Computed values

With PET-OMat-S (machine-learned potential), we obtain for Ta2VO6 [P42/mnm] (remark: not the ground state) a bulk elastic modulus of 171 GPa.

Calculations on Bi1 Co1 La4 Sb1 [Amm2, No. 38] with DFT-r2SCAN yield a first-shell La bond distance (max.) of 2.960 Å.

With DFT-r2SCAN, we obtain for MoWRh2Co4 [Amm2] a calculated VBM–CBM gap of 0.00 eV.

With RPA@r2SCAN, we obtain for MgTiN2 [I41/amd] a ΔEf of -1.39 eV atom⁻¹.

With DFT-HSE06, we obtain for Al1 Au2 Ga1 Ti2 [P-4m2, No. 115] a ΔEf of -0.44 eV atom⁻¹.

Calculations on Ba1 Br1 I2 K1 [Pmmm, No. 47] (structure relaxed from Pmmm at 1.5 GPa) with PET-OMat-S (machine-learned potential) yield a mean atomic volume of 48.0 Å³/atom.

Calculations on BaCo2Ge [P63/mmc] (at 3 GPa) with DFT (LDA) (remark: doubtful) yield an E_MCA (positive: easy axis, negative: easy plane) of -0.033 meV per atom, a uniaxial magnetocrystalline anisotropy constant Ku (positive for easy axis) of -0.284 MJ/m³ and a mL (most magnetic element) of 0.018 μB.

Calculations on Be1 Mg2 Se1 Te2 [Imm2, No. 44] with SevenNet-0+D3(BJ) (machine-learned potential) yield a bulk elastic modulus of 50 GPa.

With PET-OMat-S (machine-learned potential), we obtain for Nb8 Re1 [I4/mmm, No. 139] a c44 of 15.22 GPa, a ν_VRH of 0.432, a polycrystalline longitudinal sound velocity of 4.803 km/s, a transverse wave speed cT in a polycrystalline solid of 1.666 km/s and an elastic Debye temperature θD of 215.8 K.

With r2SCAN-L, we obtain for Al5 Ta1 Ti6 [P2/m, No. 10] (remark: doubtful: it includes the strain energy of another functional's geometry) a ΔEf of -0.35 eV atom⁻¹.

With PBEsol+U, we obtain for F6 Mn1 Tc1 [Fm-3m, No. 225] (without spin polarization) a mean atomic volume of 14.3 Å³/atom.

With DFT-PBEsol, we obtain for Co2 Ge2 Ni1 [P4/mbm, No. 127] an average DOS within approximately ±0.2 eV of the Fermi level of 0.707 states/eV per atom.

Calculations on Cr1 Si6 V2 [C222, No. 21] with DFT (LDA) yield an average DOS within approximately ±0.2 eV of the Fermi level of 0.579 states/eV per atom.

Calculations on Co3 W1 [P-6m2, No. 187] with DFT (LDA) yield an average DOS within approximately ±0.2 eV of the Fermi level of 1.247 states/eV per atom, an average electron speed at the Fermi level of 2.679 10⁵ m/s, a degree of spin polarisation around EF of -11.81 % and a largest on-site spin moment of 1.508 μB.

With vdW-DF-C09, we obtain for Al2 C1 Ga1 [P63/mmc, No. 194] a ΔEf of -0.05 eV atom⁻¹.

Calculations on Nb2 S8 Ta1 W1 [P3m1, No. 156] with rVV10 yield a bulk elastic modulus of 55 GPa.

In the lab, S4 Si1 Sr2 (monoclinic P21/m) shows a band gap of 4.35 eV (powder, diffuse reflectance). With DFT (LDA), we obtain for S4 Si1 Sr2 [Ama2, No. 40] a calculated VBM–CBM gap of 3.13 eV.

Calculations on Mn3P [I-4] with DFT-r2SCAN yield a total magnetic moment per atom of 2.35 μ_B/atom.

With DFT-r2SCAN, we obtain for UNi2P2 [I4/mmm] (+2.25% uniaxial strain along [110], other dimensions held) an average DOS within approximately ±0.2 eV of the Fermi level of 0.673 states/eV per atom, a degree of spin polarisation around EF of 38.69 % and a largest on-site spin moment of 2.214 μB.

Calculations on Mo2 Re2 S3 Te5 [P3m1, No. 156] with r2SCAN+rVV10 (remark: doubtful) yield a ΔEf of -0.25 eV atom⁻¹.

With SevenNet-l3i5 (machine-learned potential), we obtain for rutile VO2 [P42/mnm] (+2.4% uniaxial strain along [110]) a total energy per atom referenced to zero strain of 5.576 meV per atom and a stress along the uniaxial loading direction (positive for tension) of 6.462 GPa.

With DFT-PBEsol, we obtain for Co1 Pd4 [I4/m, No. 87] (ferromagnetic (101) planes stacked antiferromagnetically) a total magnetic moment per atom of 0.00 μ_B/atom.

Calculations on S [C2/c, No. 15] (+4.5% shear, axes [010] and [001]) with TM yield a directional harmonic mean hole mass ⟨1/mh*⟩⁻¹ of 0.611 m_0.

Experimentally, Fe1 Pt3 (Pm-3m) has a volume of 14.42 Å³/atom (diffraction). With EAM (force field), we obtain for Fe1 Pt3 [R-3m, No. 166] a mean atomic volume of 13.9 Å³/atom.

With r2SCAN+D3(BJ), we obtain for C3HClTe3 [P21/c, No. 14] an avg. 1NN shell distance (Te site) of 2.067 Å.

With MS-PBEl, we obtain for Ga2 In1 Pt2 Sc1 [P-3m1, No. 164] (at a pressure of 2.5 GPa) (remark: doubtful: the cell may not be fully relaxed) a mean atomic volume of 16.9 Å³/atom.

With DFT (LDA), we obtain for C2H8CdN2O4Te2 [P21/c, No. 14] (at a pressure of 8 GPa) a directional harmonic mean hole mass ⟨1/mh*⟩⁻¹ of 1.464 m_0.

With DFT-PBEsol, we obtain for Sr3Ga2As4 [C2/m] (+0.5% uniaxial strain along [010]) a mean atomic volume of 25.8 Å³/atom.

With DFT-r2SCAN, we obtain for an atomically thin sheet of Mg1 Si12 a work function of 4.57 eV.

Calculations on Ag2 Bi1 In5 Ni2 [P3m1, No. 156] (-3% equibiaxial strain in (0001)) with DFT-HSE06 yield a calculated VBM–CBM gap of 0.00 eV.

With PET-OMAD-S (machine-learned potential), we obtain for Cd2 Hg2 Mg1 Se5 [C2/m, No. 12] a bulk elastic modulus of 64 GPa.

Calculations on HfSn4Se10 [P-3m1] (+0.75% biaxial strain in the (0001) plane) with r2SCAN+D3(BJ) yield a calculated minimum vertical band gap of 1.258 eV.